Simulation summary

| compound | symmetry | functional | V/N [Å3/atom] | experiment |
|---|---|---|---|---|
| CsPd2AuS4 | C2/m | r²SCAN+rVV10 | 26.6 | - |
| AlNiLa₂O₆ | P2₁/c, monoclinic | r²SCAN+U | 11.2 | - |
| Zn₅Cu₃Pt₂Gd₂ | R3m, rhombohedral | r²SCAN+rVV10 | 15.1 | - |
| ordered Ga₀.₈Al₀.₂As | I4̄m2, tetragonal | r2SCAN meta-GGA | 22.8 | - |
| ScRbS₂ | R3̄m, rhombohedral | r²SCAN+rVV10 | 24.0 | volume 23.98 Å³/atom (293 K, diffraction) |
| Cr2ReO6 | P42/mnm | r2SCAN meta-GGA | 10.2 | volume 10.22 Å³/atom (diffraction) |
| PdCu₂I₄ | I4/m, tetragonal | r²SCAN+rVV10 | 30.4 | - |
| ZnIr₄KP₄ | I4̄m2, tetragonal | r2SCAN meta-GGA | 18.6 | - |
| Fe3GeO6 | P1 | r²SCAN+U | 10.1 | - |
| NpCuSrN₃ | Cmcm, orthorhombic | r2SCAN meta-GGA | 14.5 | - |
| SnRbSb | P6₃mc, hexagonal | r²SCAN+rVV10 | 38.2 | - |
| CrMnKSe₂ | I4̄m2, tetragonal | r2SCAN meta-GGA | 23.8 | - |
| CoBa₂O₃ | C2/m, monoclinic | r²SCAN+U | 17.6 | - |
| NiNbB | P6̄2m, hexagonal | r2SCAN meta-GGA | 11.1 | NiNbB (Cmcm): volume 11.41 Å³/atom (diffraction) |
| CaSiH₆ | C2/c, monoclinic | DFT (PBE) | 8.7 | - |
| Au₂TlRbI₄ | I422, tetragonal | r²SCAN+rVV10 | 38.0 | - |
| Tl₂GeBr₆ | Fm3̄m, cubic | rev-vdW-DF2 | 29.8 | - |
| potassium ozonide | I4/mcm, tetragonal | r²SCAN+rVV10 | 15.8 | volume 16.35 Å³/atom (diffraction) |
| KCr3S5 | P21/m | r2SCAN meta-GGA | 19.3 | - |
| CrNiLiO₄ | Imma, orthorhombic | r2SCAN meta-GGA | 9.5 | - |
| Co₂Sc₃Ge₃ | Cmcm, orthorhombic | DFT (PBE) | 16.6 | volume 16.76 Å³/atom (diffraction) |
| AuHgTlSe₂ | P2/c, monoclinic | HSE06+D3 | 26.2 | - |
| K-natrolite (K₂Al₂Si₃O₁₀·2H₂O) | - | r²SCAN+rVV10 | 13.6 | - |
| K₃ReO₂C₄N₄ | P1̄, triclinic | r2SCAN meta-GGA | 19.1 | volume 19.21 Å³/atom (diffraction) |
| ordered TlAgTe₀.₅S₀.₅ | P2₁/m, monoclinic | r²SCAN+rVV10 | 25.5 | - |
| LuPb₂SbO₆ | R3, rhombohedral | r2SCAN meta-GGA | 14.2 | - |
| PbPtCs | F4̄3m, cubic | r2SCAN meta-GGA | 39.5 | - |
| CrSO₄Cl | P4/nmm, tetragonal | r2SCAN meta-GGA | 13.3 | - |
| FeMgSi₂O₆ | I4/m, tetragonal | r²SCAN+U | 11.6 | - |
| Zn₃Pt₂Na | P6/mmm, hexagonal | r2SCAN meta-GGA | 17.2 | - |
| BeSiO₃ | Aem2, orthorhombic | PBE0 | 10.6 | - |
| molybdenum(VI) dichloride dioxide | Fmm2, orthorhombic | DFT (PBE) | 24.4 | - |